Computed values

## trigonal Cd$_4$MnS$_5$ in P3m1, trigonal
PBE0 results
largest spin moment on one atom: 4.520 μB

## orthorhombic Rb$_2$Sb$_2$V$_2$Zn$_5$ in Cmcm, orthorhombic
GGA-PBE results
largest spin moment on one atom: 0.510 μB

## rhombohedral Bi₂FeAlO₆ in No. 146
PW91 results
largest spin moment on one atom: 3.888 μB

## monoclinic F$_2$FeO$_2$Sb in C2/c, monoclinic, pressurized to 6 GPa
DFT-LDA results
largest spin moment on one atom: 3.821 μB

## Ba4MnCoO6 in Cc
r2SCAN meta-GGA results
largest spin moment on one atom: 4.260 μB

## orthorhombic CrO$_4$Ta in Cmmm, orthorhombic
PBEsol+U results
largest spin moment on one atom: 2.710 μB

## trigonal CoMgO$_2$ in P3m1, trigonal
r2SCAN+rVV10 results
remark: not the ground state
largest spin moment on one atom: 2.626 μB

## orthorhombic Br$_4$Cr$_4$OS$_3$ in Pmm2, orthorhombic
rev-vdW-DF2 results
largest spin moment on one atom: 2.992 μB

## cubic perovskite F$_3$KNi in Pm$\bar{3}$m, cubic
PBE+U results
largest spin moment on one atom: 1.819 μB
observed: ordered moment = 2.2 μB (perovskite, for Ni)

## Mg2GeCoO4 in R3m
HSE06 hybrid DFT results
largest spin moment on one atom: 2.629 μB

## triclinic CuLi$_2$O$_8$W$_2$ in P$\bar{1}$, triclinic, under uniaxial strain of +3% in the [100] direction, other dimensions fixed
revPBE results
largest spin moment on one atom: 0.566 μB
observed: unstrained CuLi2O8W2 (P-1): ordered moment = 0.65 μB (for Cu, 1.5 K, neutron powder diffraction)

## NiB2C2 in Pnnm
GGA-PBE results
largest spin moment on one atom: 0.000 μB

## hexagonal Cr$_6$Ge$_6$Zr in P6/mmm, hexagonal
GGA-PBE results
largest spin moment on one atom: 0.000 μB

## cubic Mn$_7$O$_{12}$Pb
r2SCAN meta-GGA results
largest spin moment on one atom: 3.880 μB
observed: Mn7O12Pb (R-3): ordered moment = 3.64 μB (for Mn, the largest of three sites' main Fourier components, at 1.5 K, by neutron diffraction, on a powder)

## Ca2Fe2ZnSn6 in Cmcm
GGA-PBE results
largest spin moment on one atom: 2.460 μB

## La3MnPbO8 in Cmcm
r2SCAN meta-GGA results
largest spin moment on one atom: 1.730 μB

## Cd3MnAs2I2 in P3m1, spins ferromagnetic
HSE06 hybrid DFT results
largest spin moment on one atom: 4.469 μB

## NaVO2 in R-3m, +3% biaxial strain in the (001) plane
GGA-PBE results
remark: not the ground state
largest spin moment on one atom: 1.532 μB
observed: unstrained NaVO2 (C2/m): ordered moment = 0.98 μB (powder, for V)

## orthorhombic CoCrLi$_2$O$_4$ in Imma, orthorhombic
PBE+U results
largest spin moment on one atom: 2.900 μB

## cubic BaBiFeO$_6$Sr in F$\bar{4}$3m, cubic, pressurized to 8 GPa
optB86b-vdW results
remark: not the ground state
largest spin moment on one atom: 2.364 μB

## rhombohedral Fe$_6$Ge$_4$Li in R$\bar{3}$m, rhombohedral, +1.5% (0001) biaxial strain, out-of-plane dimension fixed
GGA-PBEsol results
largest spin moment on one atom: 1.779 μB
mean in-plane stress, positive in tension: 4.817 GPa

## rhombohedral GdInN$_2$ in R$\bar{3}$m, rhombohedral, +3% (0001) biaxial strain, out-of-plane dimension fixed
r2SCAN meta-GGA results
largest spin moment on one atom: 6.754 μB

## orthorhombic CsCrSiO₄ in No. 62
r2SCAN meta-GGA results
largest spin moment on one atom: 2.780 μB

## monoclinic O$_4$TiV in Cm, monoclinic
GGA-PBE results
largest spin moment on one atom: 0.985 μB